Ge5Si3Sn2 (space group R3m), [1-100] axis strained uniaxially by -4.5%
functional: rev-vdW-DF2
calculated energy band gap: 0.0 eV

Ge4SSe7 (space group Pm)
functional: PBEsol+D3(BJ)
calculated energy band gap: 0.0 eV

GeSi7 (space group P-43m), biaxially strained by -2.4% in the (001) plane
functional: GW (G0W0 from PBE)
calculated energy band gap: 0.7 eV

lead metasilicate (space group Pm-3m)
functional: r²SCAN+D3(BJ)
calculated energy band gap: 2.4 eV

GaN4Ti3 (space group Pm-3m)
functional: PBEsol
calculated energy band gap: 0.0 eV

GeO4Sn (space group Cmmm), uniaxial strain ∥ [001]: +3%, transverse dimensions constant
functional: HSE06@PBE
calculated energy band gap: 1.9 eV

FeSi-type RuSi (space group P213), at 1.5 GPa
functional: GW (G0W0 from PBE)
remark: doubtful: the step to a band edge, which was taken from another method's bands, may not hold here
calculated energy band gap: 0.3 eV
expt.: RuSi (P213) at ambient pressure: band gap = 0.26 eV (electrical transport)

rock-salt silver(I) bromide (space group Fm-3m)
functional: HSE06
calculated energy band gap: 2.0 eV
expt.: band gap = 2.68 eV (4.2 K, analysis of the indirect optical absorption edge)

rock-salt zirconium mononitride (space group Fm-3m), [110] axis strained uniaxially by +1%
functional: PW91
calculated energy band gap: 0.0 eV
expt.: unstrained ZrN (NaCl type, Fm-3m): band gap = 0 eV (a metal, no gap)

Hf2O8SiSn (space group Cmm2), biaxially strained by +0.75% in the (010) plane
functional: mBJ
calculated energy band gap: 4.1 eV

Al5In3N8 (space group P3m1), +1.5% [1-100]/[0001] shear strain
functional: PBE0@PBE
calculated energy band gap: 2.1 eV

As5GaIn4 (space group R3m)
functional: PBE+D2
calculated energy band gap: 0.0 eV
expt.: In0.8Ga0.2As (alloy, zinc blende, F-43m): band gap = 0.51 eV (film, 300 K, photoluminescence)

GeO8SiSn2 (space group C2/m)
functional: HSE06@PBE
calculated energy band gap: 2.9 eV

half-Heusler HfNiSi, uniaxial strain ∥ [001]: +2.25%, transverse dimensions constant
functional: PBE
calculated energy band gap: 0.7 eV

γ-CuBr (space group F-43m)
functional: GW (G0W0 from PBE)
calculated energy band gap: 1.2 eV
expt.: band gap = 3.08 eV (direct)

Hf4Se10Zr (space group P-3m1), -2.4% biaxial (0001) strain at constant perpendicular cell length
functional: LDA
calculated energy band gap: 0.0 eV

Na2PbS4Sr (space group I-42m), constrained to the Na2SrGeS4 lattice
functional: HSE06@PBE
calculated energy band gap: 2.8 eV

ClCuTe2, atomically thin sheet, +2.4% in-plane biaxial strain
functional: r²SCAN
calculated energy band gap: 1.2 eV

ZrSiO4 (space group I41/amd), -0.75% uniaxial strain along [001]
functional: PBE0@PBE
calculated energy band gap: 7.6 eV
expt.: unstrained ZrSiO4 (body-centred tetragonal, I41/amd): band gap = 6.5 eV (approximate experimental value)

rutile hafnium dioxide, biaxially strained by -3% in the (001) plane
functional: GW (G0W0 from PBE)
calculated energy band gap: 5.5 eV
expt.: unstrained HfO2 (phase not stated): band gap = 5.93 eV

CuHfN2 (space group P3m1), uniaxial strain ∥ [0001]: -4.5%, transverse dimensions constant
functional: rSCAN
calculated energy band gap: 0.0 eV

O6SbSn2V (space group Pmm2), constrained to the Pb2SbVO6 lattice
functional: PBEsol
calculated energy band gap: 0.0 eV

Ba3O12Sn4Sr (space group Pmm2)
functional: TASK
calculated energy band gap: 2.6 eV

NbS8V2W (space group P-6m2), spins antiparallel between neighbouring (0001) planes
functional: PBE+D3(BJ)
calculated energy band gap: 0.0 eV

zinc-blende cadmium selenide (space group F-43m), biaxially strained by -1.5% in the (111) plane
functional: PBEsol
calculated energy band gap: 0.5 eV
expt.: unstrained CdSe (zincblende, F-43m): band gap = 1.7 eV (300 K)

cobalt ditelluride, atomically thin sheet, -1% in-plane biaxial strain
functional: MS2
calculated energy band gap: 0.0 eV

AlFe2W (space group Fm-3m)
functional: PBEsol
remark: not the ground state
calculated energy band gap: 0.0 eV

W3MoO12 (space group I4mm), -3% biaxial strain in the (001) plane
functional: HSE06@PBE
calculated energy band gap: 2.0 eV

MoSeTaTe3, atomically thin sheet
functional: LDA
calculated energy band gap: 0.0 eV

HfTi3O8 (space group P-4m2), +6.75% shear strain between [110] and [001]
functional: HSE06
remark: doubtful: the cells may differ in a second way, such as a distortion that only some of them made, so their differences needn't come from the stated change
calculated energy band gap: 3.6 eV

2H-SiC (space group P63mc), +1% biaxial strain in the (0001) plane
functional: GW (G0W0 from PBE)
calculated energy band gap: 3.2 eV
expt.: unstrained SiC (2H, P63mc): band gap = 3.2 eV

zirconium(IV) chloride (space group P2/c)
functional: PBE
calculated energy band gap: 3.5 eV